{"compound": "Sr2Rh4ZnAs3", "space_group": "P-4m2", "method": "r2SCAN", "mean atomic volume [A^3/atom]": 18.5}
{"compound": "Zr2Cr4Al3C3", "space_group": "C2/c", "method": "r2SCAN", "mean atomic volume [A^3/atom]": 12.8}
{"compound": "BaPtSi", "space_group": "P213", "method": "r2SCAN", "mean atomic volume [A^3/atom]": 24.8}
{"compound": "Sr16Co2Fe6Mo8O45", "space_group": "P1", "method": "r²SCAN+U", "mean atomic volume [A^3/atom]": 13.1}
{"compound": "Ba6Mn5O15", "space_group": "R32", "method": "r²SCAN+U", "mean atomic volume [A^3/atom]": 14.5}
{"compound": "SrMnPoO6", "space_group": "P312", "method": "r2SCAN", "mean atomic volume [A^3/atom]": 14.2}
{"compound": "MnPtSb6", "space_group": "C2/m", "method": "r²SCAN+rVV10", "mean atomic volume [A^3/atom]": 26.1}
{"compound": "W2Rh5Pt5", "space_group": "C2/m", "method": "r2SCAN", "mean atomic volume [A^3/atom]": 14.6}
{"compound": "β-SrSi2", "space_group": "I41/amd", "method": "r2SCAN", "mean atomic volume [A^3/atom]": 22.8, "expt.": "volume 22.63 Å³/atom (diffraction)"}
{"compound": "AuSnTe", "space_group": "Pmn21", "method": "r²SCAN+rVV10", "mean atomic volume [A^3/atom]": 26.8}
{"compound": "Sr3Au3Sn8", "space_group": "C2/m", "method": "r2SCAN", "mean atomic volume [A^3/atom]": 26.8}
{"compound": "Sc4Mg3Cu", "space_group": "P4/mmm", "method": "r2SCAN", "mean atomic volume [A^3/atom]": 21.9}
{"compound": "tin(II) metaphosphate (SnP2O6)", "space_group": "C2221", "method": "r2SCAN", "mean atomic volume [A^3/atom]": 16.4}
{"compound": "CaSbS3", "space_group": "Pnma", "method": "r2SCAN", "mean atomic volume [A^3/atom]": 22.0}
{"compound": "K4NaCu3F12", "space_group": "Im-3m", "method": "r2SCAN", "mean atomic volume [A^3/atom]": 13.3}
{"compound": "Pb4I7Br", "space_group": "P3m1", "method": "r²SCAN+rVV10", "mean atomic volume [A^3/atom]": 41.4}
{"compound": "Ca2In4Bi3", "space_group": "C2/m", "method": "r²SCAN+rVV10", "mean atomic volume [A^3/atom]": 28.3}
{"compound": "Rb2YInCl6", "space_group": "P21/c", "method": "r²SCAN+rVV10", "mean atomic volume [A^3/atom]": 32.0}
{"compound": "La3ScAl8", "space_group": "R3m", "method": "r2SCAN", "mean atomic volume [A^3/atom]": 21.4}
{"compound": "SrAl12", "space_group": "I4/mmm", "method": "r2SCAN", "mean atomic volume [A^3/atom]": 18.1}
{"compound": "Tl2BiFeO6", "space_group": "C2/c", "method": "r²SCAN+U", "mean atomic volume [A^3/atom]": 15.1}
{"compound": "CaSnGeO5", "space_group": "C2/c", "method": "r2SCAN", "mean atomic volume [A^3/atom]": 12.9}
{"compound": "SrPd5Au7", "space_group": "Imm2", "method": "r2SCAN", "mean atomic volume [A^3/atom]": 18.1}
{"compound": "CsCl-type LiHg", "space_group": "Pm-3m", "method": "r2SCAN", "mean atomic volume [A^3/atom]": 17.9, "expt.": "volume 17.76 Å³/atom (diffraction)"}